First-principles data

At the GGA-PBE level, N substituting for C in Sn2CSi (P3m1) (11.1% N) shows a unit cell dimension a of 3.924 angstrom, a lattice constant c of 6.582 angstrom, an average bond length at the dopant site (4 nearest neighbors) of 2.329 angstrom and a change in average atomic volume of 0.266 %.
At the GGA-PBE level, Sn2CSi5 (Cm) shows a unit cell dimension a of 6.741 angstrom, a b-axis length of 3.897 angstrom, a lattice constant c of 13.06 angstrom, a mass density of 3.833 g/cm^3, an avg. NN distance rNN of 2.266 angstrom and a mean bond length at the C site for 4-fold coordination of 2.239 angstrom.
At the PBE+D3(BJ) level, InGaSeTe (R3m) shows a unit cell dimension a of 4.042 angstrom, a lattice constant c of 24.78 angstrom, a mass density of 5.558 g/cm^3, an avg. NN distance rNN of 2.635 angstrom and an average spacing between adjacent layers of 8.259 angstrom.
At the GGA-PBEsol level, substitutional Ag on the Ni site (site 1 of 2) in CoNi3Si8 (Cmmm) (1 out of 6) shows a unit cell dimension a of 7.721 angstrom, a b-axis length of 10.78 angstrom, a lattice constant c of 3.853 angstrom, an average bond length at the dopant site (8 nearest neighbors) of 2.491 angstrom and a change in average atomic volume of 4.538 %.
According to rev-vdW-DF2, substitutional Be on the B site (site 1 of 2) in BN (P3m1) (doped with 25% beryllium and biaxially strained by +1% in the (0001) plane) has a unit cell dimension a of 2.536 angstrom, a lattice constant c of 6.459 angstrom, an average bond length at the dopant site (3 nearest neighbors) of 1.464 angstrom and a change in average atomic volume of -0.296 %.
In experiments on Sn (A5, I41/amd), the density is 7.3 g/cm³ (298 K). According to GGA-PBEsol, lonsdaleite-type Sn has a unit cell dimension a of 4.599 angstrom, a lattice constant c of 7.558 angstrom, a mass density of 5.696 g/cm^3, an avg. NN distance rNN of 2.819 angstrom and a smallest separation between two non-hydrogen atoms of 2.819 angstrom.
At the GGA-PBE level, W substituting for Ti in TiCoNiAl (P4mm) (25% W) shows a unit cell dimension a of 2.766 angstrom, a lattice constant c of 6.569 angstrom, an average bond length at the dopant site (14 nearest neighbors) of 2.761 angstrom and a change in average atomic volume of -1.720 %.
Experimentally, AlN (P63mc) has a = 3.11 Å (hP4) and a density of 3.3 g/cm³ (ceramic, AlN > 97%). According to GGA-PBEsol, wurtzite AlN (P63mc) has a unit cell dimension a of 3.114 angstrom, a lattice constant c of 4.984 angstrom, a mass density of 3.253 g/cm^3, an avg. NN distance rNN of 1.891 angstrom and a shortest interatomic distance d_min of 1.891 angstrom.
According to GGA-PBE, substitutional Al on the Zn site (site 5 of 5) in Zn5S4Se (Cm) (1 out of 15) has a unit cell dimension a of 6.779 angstrom, a b-axis length of 3.914 angstrom, a lattice constant c of 16.15 angstrom, an average bond length at the dopant site (4 nearest neighbors) of 2.352 angstrom and a change in average atomic volume of 1.755 %.
At the PBE+D3(BJ) level, substitutional As on the S site (site 2 of 3) in HfSnS3Se (P3m1) (1 out of 12) shows a unit cell dimension a of 3.681 angstrom, a lattice constant c of 11.49 angstrom, an average bond length at the dopant site (3 nearest neighbors) of 2.685 angstrom and a change in average atomic volume of -1.658 %.
At the r²SCAN level, O substituting for N (next to 1 Ga and 5 Sc) in Sc3InGa2N6 (Cm) (1 in 12) shows a unit cell dimension a of 16.16 angstrom, a b-axis length of 3.126 angstrom, a lattice constant c of 5.500 angstrom, an average bond length at the dopant site (6 nearest neighbors) of 2.275 angstrom and a change in average atomic volume of 0.106 %.
At the r²SCAN level, Al substituting for Zn (site 1 of 6) in CdZn3O4 (P3m1) (16.7% Al) shows a unit cell dimension a of 3.268 angstrom, an average bond length at the dopant site (4 nearest neighbors) of 1.872 angstrom and a change in average atomic volume of -2.580 %.
At the GGA-PBEsol level, GeSi4C5 (P3m1) shows a unit cell dimension a of 3.109 angstrom and a lattice constant c of 12.72 angstrom.
According to PBE+D3(BJ), Bi substituting for Sn (site 4 of 4) in Sn4GeS5Se5 (P3m1) (25% Bi) has a unit cell dimension a of 3.721 angstrom, a lattice constant c of 29.35 angstrom, an average bond length at the dopant site (6 nearest neighbors) of 2.831 angstrom and a change in average atomic volume of 1.062 %.
At the GGA-PBE level, substitutional F on the O site (site 3 of 3) in Ta2O5 (Cmmm) (1 out of 20) shows a unit cell dimension a of 3.893 angstrom, a b-axis length of 13.22 angstrom, a lattice constant c of 3.880 angstrom, an average bond length at the dopant site (2 nearest neighbors) of 2.100 angstrom and a change in average atomic volume of 0.946 %.
Experiment gives Fe (Im-3m) a = 2.93 Å (δ (bcc), high-temperature phase, X-ray diffraction) and a density of 7.87 g/cm³ (α). According to GGA-PBEsol, bcc Fe has a unit cell dimension a of 2.786 angstrom, a mass density of 8.581 g/cm^3, an avg. NN distance rNN of 2.412 angstrom and a shortest interatomic distance d_min of 2.412 angstrom.
According to GGA-PBEsol, substitutional Zr on the Sc site in YScInN3 (P3m1) (1 out of 4) has a unit cell dimension a of 3.314 angstrom, a lattice constant c of 8.009 angstrom, an average bond length at the dopant site (6 nearest neighbors) of 2.265 angstrom and a change in average atomic volume of 0.229 %.
According to GGA-PBEsol, MgZn2O3 (P31m) has a unit cell dimension a of 5.633 angstrom and a lattice constant c of 5.178 angstrom.
At the GGA-PBE level, substitutional Zn on the Al site (site 1 of 3) in GaAl3N4 (Pmc21) (1 out of 12) shows a unit cell dimension a of 3.155 angstrom, a b-axis length of 10.98 angstrom, a lattice constant c of 5.095 angstrom, an average bond length at the dopant site (4 nearest neighbors) of 2.027 angstrom and a change in average atomic volume of 1.052 %.
At the r²SCAN level, CdZn5Te6 (P1) shows a unit cell dimension a of 4.369 angstrom, a b-axis length of 7.588 angstrom and a lattice constant c of 11.58 angstrom.
At the r²SCAN level, Sr12Si8Sb15Se (P1) shows a unit cell dimension a of 9.709 angstrom, a b-axis length of 10.28 angstrom and a lattice constant c of 13.31 angstrom.
According to GGA-PBE, substitutional B on the N site (next to 3 Hf and 3 Zr) in HfZrTiN3 (P3m1) (1 out of 12) has a unit cell dimension a of 3.188 angstrom, a lattice constant c of 7.740 angstrom, an average bond length at the dopant site (6 nearest neighbors) of 2.291 angstrom and a change in average atomic volume of 1.602 %.
According to GGA-PBEsol, C substituting for N (next to 3 Al) in Al3V3N8 (R3) (6.25% C) has a unit cell dimension a of 9.851 angstrom, a lattice constant c of 5.702 angstrom, an average bond length at the dopant site (3 nearest neighbors) of 1.830 angstrom and a change in average atomic volume of 0.029 %.
Experimentally, Lu2Si2O7 (C2/m) has a = 6.762, b = 8.835, c = 4.711 Å (293 K, X-ray diffraction, on the paper's own axes) and a density of 6.23 g/cm³ (thortveitite type, monoclinic). According to GGA-PBEsol, Lu2Si2O7 (C2/m) has a unit cell dimension a of 6.736 angstrom, a b-axis length of 8.820 angstrom, a lattice constant c of 4.734 angstrom, a mass density of 6.256 g/cm^3, an avg. NN distance rNN of 1.736 angstrom and a β (conventional cell) of 102.1 degrees.
At the GGA-PBE level, Cd substituting for Ga (site 3 of 3) in InGaP2 (P3m1) (11.1% Cd) shows a unit cell dimension a of 4.068 angstrom, a lattice constant c of 19.95 angstrom, an average bond length at the dopant site (4 nearest neighbors) of 2.581 angstrom and a change in average atomic volume of 0.890 %.
According to GGA-PBE, substitutional Mo on the Fe site (site 2 of 2) in C14 Laves phase TiFe2 (dopant: Mo, 4.17%) has a unit cell dimension a of 4.779 angstrom, a lattice constant c of 7.786 angstrom, an average bond length at the dopant site (6 nearest neighbors) of 2.452 angstrom and a change in average atomic volume of 1.081 %.
At the r²SCAN level, Se substituting for N (site 1 of 2) in Hf3CN2 (P6322) (8.33% Se) shows a unit cell dimension a of 5.539 angstrom, a lattice constant c of 5.531 angstrom, an average bond length at the dopant site (6 nearest neighbors) of 2.492 angstrom and a change in average atomic volume of 3.521 %.
In experiments on BaSn5 (P6/mmm), a = 5.37, c = 7.097 Å (hexagonal, single crystal, 300 K, single-crystal X-ray diffraction). At the r²SCAN level, BaSn5 (P6/mmm) shows a unit cell dimension a of 5.396 angstrom, a lattice constant c of 7.229 angstrom, a mass density of 6.658 g/cm^3, an avg. NN distance rNN of 3.140 angstrom and a shortest interatomic distance d_min of 2.945 angstrom.
At the GGA-PBE level, Hf3ZrN4 (Imm2) shows a unit cell dimension a of 3.167 angstrom, a b-axis length of 10.93 angstrom, a lattice constant c of 5.487 angstrom, a mass density of 11.94 g/cm^3, an avg. NN distance rNN of 2.274 angstrom and a shortest interatomic distance d_min of 2.270 angstrom.
At the GGA-PBEsol level, RbNaTe (F-43m) shows a unit cell dimension a of 7.941 angstrom, a mass density of 3.131 g/cm^3, an avg. NN distance rNN of 3.438 angstrom and a mean bond length at the Rb site for 4-fold coordination of 3.438 angstrom.
According to GGA-PBEsol, a (100)-cut slab of ZrO2 (thickness t ≈ 8 Å) has a unit cell dimension a of 5.054 angstrom, a b-axis length of 5.073 angstrom, an avg. NN distance rNN of 2.021 angstrom and a thickness between the outermost atoms of 7.169 angstrom.
According to r²SCAN, Si on a lattice site in face-centered cubic Al (1 out of 27) has a unit cell dimension a of 3.983 angstrom, an average bond length at the dopant site (12 nearest neighbors) of 2.811 angstrom and a change in average atomic volume of -0.458 %.